DFT-HSE06 gives SrPtO₃ (P6₃22) a calculated bandgap of 3.8 eV.

BLYP+D3 predicts that In₄Al₃P₅As₂ (R3m) (+3% uniaxial strain along [11-20]) has a calculated bandgap of 0.9 eV.

MS1 gives Hg2Zn5S7 (R3m) a calculated bandgap of 0.7 eV.

r2SCAN0 gives PbZnSeTe (Cc) (on the lattice of CdZnSeTe) a calculated bandgap of 1.7 eV.

TPSSh predicts that double perovskite Sr₂AlTaO₆ has a calculated bandgap of 4.6 eV.

DFT-PBEsol gives Ag₃GeF₇ (R3m) a calculated bandgap of 0.6 eV.

DFT-HSE06 predicts that Ga₆AlN₃As₄ (Imm2) has a calculated bandgap of 0.5 eV.

rev-vdW-DF2 predicts that SnSiTe₃ (P3̄1m) (+0.75% biaxial strain in the (0001) plane) has a calculated bandgap of 0.0 eV.

SCAN gives PbHgZnTe₃ (I4mm) (at 4 GPa) a calculated bandgap of 0.0 eV.

DFT-HSE06 gives Ga4NP2As (P3m1) (P3m1 order with 20% unlike pairs) a calculated bandgap of 0.0 eV.

DFT-HSE06 predicts that SrNi₂P₂ (I4/mmm) (+2.4% biaxial strain in the (110) plane, other dimensions held) has a calculated bandgap of 0.0 eV. Measurements on unstrained SrNi2P2 (Immm) find a band gap of 0 eV (a metal, no gap).

DD-RSH-CAM predicts that Cd₃MgS₂Te₂ (Pmm2) (+1.6% biaxial strain in the (100) plane) has a calculated bandgap of 1.8 eV.